{"compound": "Hf2IrN2", "space_group": "I4/mmm, #139", "method": "DFT (r2SCAN)", "ρ [g/cm^3]": 15.59, "energy relative to competing phases [meV atom⁻¹]": 43, "E_coh per atom [eV per atom]": 7.50, "DOS at the Fermi level [per eV per atom]": 0.28}
{"compound": "Ti20Mo4N23", "space_group": "P4/mmm, #123", "method": "DFT (r2SCAN)", "atomic volume [A^3/atom]": 9.7}
{"compound": "FeCo4Ga5", "space_group": "P4/mmm, #123", "method": "DFT (r2SCAN)", "incompressibility [GPa]": 162}
{"compound": "CsBa20O20", "space_group": "Fmmm, #69", "method": "r²SCAN+rVV10", "shear modulus G [GPa]": 12, "Young's modulus [GPa]": 30}
{"compound": "Lu2Sn2O7", "space_group": "Fd-3m", "method": "r²SCAN+U", "ρ [g/cm^3]": 8.50, "energy relative to competing phases [meV atom⁻¹]": -18}
{"compound": "ZrNbSi", "space_group": "I4/mmm, #139", "method": "DFT (r2SCAN)", "shear modulus G [GPa]": 65}
{"compound": "Cs10AgCu4Nb4SbTe20", "space_group": "C2, #5", "method": "DFT (r2SCAN)", "calculated band gap with SOC [eV]": 0.62}
{"compound": "Th3ScAl8", "space_group": "P6/mmm, #191", "method": "DFT (r2SCAN)", "ρ [g/cm^3]": 5.84, "energy relative to competing phases [meV atom⁻¹]": 82, "E_coh per atom [eV per atom]": 4.64, "DOS at the Fermi level [per eV per atom]": 0.43}
{"compound": "KSr3Ge2Ta2O12", "space_group": "Pn-3m, #224", "method": "DFT (r2SCAN)", "ρ [g/cm^3]": 6.97, "energy relative to competing phases [meV atom⁻¹]": 123, "E_coh per atom [eV per atom]": 5.91, "DOS at the Fermi level [per eV per atom]": 0.28}
{"compound": "Li2CaMgAl2N4", "space_group": "Pc, #7", "method": "r²SCAN, harmonic", "min ω_opt(Γ) (r2SCAN, < 0 if imaginary) [1/cm]": 110, "ω_max(Γ) (r2SCAN, no LO-TO splitting) [1/cm]": 734, "minimum r2SCAN phonon frequency at cell-doubling zone-boundary points (negative if imaginary) [1/cm]": 78, "r2SCAN most negative phonon frequency (0 if no imaginary modes) [1/cm]": 0, "upper limit of the r2SCAN phonon spectrum [1/cm]": 818, "mean phonon wavenumber at the r²SCAN level [1/cm]": 422}
{"compound": "LuNi3Cu2", "space_group": "R3m, #160", "system": "(01-15) slab, non-spin-polarized", "method": "DFT (r2SCAN)", "specific surface energy [J m⁻²]": 2.04}
{"compound": "layered α-lithium metaaluminate", "method": "DD-r²SCANH", "energy by which the lowest direct gap exceeds the band gap with the DD-r2SCANH functional [eV]": 0.10}
{"compound": "CsSc4SiTe4", "space_group": "R-3m, #166", "method": "r²SCAN+rVV10", "surface energy γ of the lowest-energy face in its most stable termination [J m⁻²]": 0.44, "electron work function for the energetically most favorable surface orientation and termination [eV]": 1.97}
{"compound": "Co2FeSi", "space_group": "Cmcm, #63", "system": "non-spin-polarized", "method": "DFT (r2SCAN)", "ΔEf [eV per atom]": 0.05, "experimental value": "Co2FeSi (Fm-3m): formation enthalpy = -154 kJ/mol (powder, 298 K, high-temperature direct synthesis calorimetry)"}
{"compound": "Zn2Be3O5", "space_group": "Cmc2_1, #36", "method": "hybrid DFT (HSE06)", "calculated minimum direct band gap [eV]": 5.40, "experimental value": "Be0.6Zn0.4O (alloy, wurtzite, P63mc): band gap = 5.01 eV"}
{"compound": "diiron boride", "space_group": "P-62m, #189", "system": "(11-21) slab, slab: large", "method": "DFT (r2SCAN)", "Ead of O using r²SCAN [eV]": -1.41}